Simulation summary

[r²SCAN+D3(BJ)] GaIn3As4 [P-3m1], +4.5% shear strain between [1-100] and [0001]: calculated band gap = 0.00 eV; vs experimental value: unstrained In0.75Ga0.25As (alloy, F-43m): band gap = 0.57 eV (12 K, band-to-band photoluminescence peak)
[optB88-vdW] CsRb2InBr4 [#10], +3.6% uniaxial strain along [010]: calculated band gap = 3.08 eV
[HISS] MgZnGe2As4 [#7]: calculated band gap = 1.65 eV
[HSE06] CuAlSnTe4 [#82]: calculated band gap = 0.97 eV